{"formula": "orthorhombic FeSbO₄", "sg": "Cmmm, no. 65", "case": "uniaxial strain ∥ [010]: +1.2%", "xc": "rSCAN", "magnetic moment [μ_B/atom]": 0.00}
{"formula": "monoclinic Ta₂W₂HfC₅", "sg": "C2, no. 5", "case": "at 8 GPa", "xc": "DFT (PBE)", "theoretical energy gap [eV]": 0.00}
{"formula": "rhombohedral AlH₃", "sg": "R-3c, no. 167", "case": "(0001) biaxial strain, ε = -2.4%", "xc": "r2SCAN meta-GGA", "remark": "without LO-TO splitting", "highest optical phonon frequency at Γ [cm^-1]": 2071}
{"formula": "cubic GdFe₂", "sg": "F-43m, no. 216", "xc": "DFT-LDA", "remark": "doubtful", "DOS near EF (about ±0.2 eV) [states/eV per atom]": 1.165, "spin polarization near the Fermi level [%]": -16.73, "largest local magnetic moment (spin contribution) [Bohr magnetons]": 6.761}
{"formula": "L11 NiCu", "sg": "R-3m", "xc": "DFT (PBE)", "remark": "doubtful", "DOS near EF (about ±0.2 eV) [states/eV per atom]": 0.841}
{"formula": "cubic KMnH₃", "sg": "Pm-3m, no. 221", "case": "using the RbMnH₃ cell parameters", "xc": "PBE0", "magnetic moment [μ_B/atom]": 0.00}
{"formula": "monoclinic CoNiSb₆", "sg": "C2/m, no. 12", "xc": "DFT (PBE)", "magnetic moment [μ_B/atom]": 0.00}
{"formula": "trigonal CaMn₂As₂", "sg": "P-3m1, no. 164", "case": "(0001) biaxial strain, ε = +1%", "xc": "DFT (PBE)", "a [Å]": 4.201, "cell length c [Å]": 6.926, "crystallographic density Dx [g/cm^3]": 4.704, "mean distance to the closest neighbouring atom [Å]": 2.561, "shortest Ca–neighbor distance in the first coordination shell [Å]": 3.034, "maximum first-shell Ca–neighbour separation r_max [Å]": 3.034, "experiment": "unstrained CaMn2As2 (trigonal CaAl2Si2-type, P-3m1): a = 4.238, c = 7.033 Å (300 K, hexagonal setting, powder XRD Rietveld)"}
{"formula": "tetragonal CuGaSeTe", "sg": "I4mm, no. 107", "xc": "rev-vdW-DF2", "DOS near EF (about ±0.2 eV) [states/eV per atom]": 0.454, "average band velocity magnitude at EF [10⁵ m/s]": 6.719}
{"formula": "Ga2YB3N6", "sg": "P3m1", "xc": "WC", "reciprocal of the direction-averaged inverse hole effective mass [mₑ]": 0.588}
{"formula": "orthorhombic CaPbTi₂O₆", "sg": "Pmm2, no. 25", "xc": "SevenNet-0 (machine-learned potential)", "V/N [Å^3/atom]": 13.7}
{"formula": "orthorhombic ordered AlP₀.₇₅As₀.₂₅", "sg": "Amm2, no. 38", "case": "uniaxial strain ∥ [010]: -1.2%", "xc": "DFT (PBEsol)", "CBM effective mass [mₑ]": 0.30}
{"formula": "TiSi2C3", "sg": "P3m1", "case": "-1.5% biaxial strain in the (0001) plane", "xc": "HSE06 hybrid DFT", "theoretical energy gap [eV]": 1.75}
{"formula": "Cs2FBr", "sg": "P4/mmm", "xc": "SCAN", "V/N [Å^3/atom]": 31.6}
{"formula": "Zr2Fe4SnC", "sg": "P4/mmm", "xc": "WC", "remark": "doubtful: it includes the strain energy of another functional's geometry", "ΔHf [eV atom⁻¹]": 0.33}
{"formula": "orthorhombic TlBiI₄", "sg": "Cmmm, no. 65", "xc": "DFT (PBEsol)", "V/N [Å^3/atom]": 46.0}
{"formula": "tetragonal MgLa₂O₄", "sg": "I4/mmm, no. 139", "case": "(001) biaxial strain, ε = -0.8%", "xc": "r2SCAN meta-GGA", "strain along the (001) plane normal [%]": 0.579}
{"formula": "rhombohedral RuCo", "sg": "R-3m, no. 166", "xc": "DFT-LDA", "remark": "not the ground state; doubtful", "magnetic moment [μ_B/atom]": 0.22}
{"formula": "monoclinic LiV₂O₂F₃", "sg": "Cc, no. 9", "xc": "PBE+U", "magnetic moment [μ_B/atom]": 0.50}
{"formula": "hexagonal LiNbNCl", "sg": "P-6m2, no. 187", "xc": "PBE+D3(BJ)", "V/N [Å^3/atom]": 12.7}
{"formula": "orthorhombic MnNi₂Cu", "sg": "Cmmm, no. 65", "case": "uniaxial strain ∥ [100]: -0.5%", "xc": "DFT-LDA", "a [Å]": 4.953, "b lattice parameter [Å]": 6.935, "cell length c [Å]": 2.449, "crystallographic density Dx [g/cm^3]": 9.312, "mean distance to the closest neighbouring atom [Å]": 2.449, "shortest Mn–neighbor distance in the first coordination shell [Å]": 2.449}
{"formula": "HfMoN2", "sg": "P-3m1", "xc": "PET-OMat-S (machine-learned potential)", "B0 [GPa]": 274}
{"formula": "TiGeSiO6", "sg": "P2", "case": "-1% biaxial strain in the (001) plane", "xc": "rigid-ion Morse (force field)", "ΔE vs. the undeformed cell [meV/atom]": 1.553, "average in-plane stress (tensile positive) [GPa]": -1.486}
{"formula": "Sr2HfSnO6", "sg": "P4/mmm", "case": "at 4 GPa", "xc": "DFT (PBE)", "V/N [Å^3/atom]": 13.7}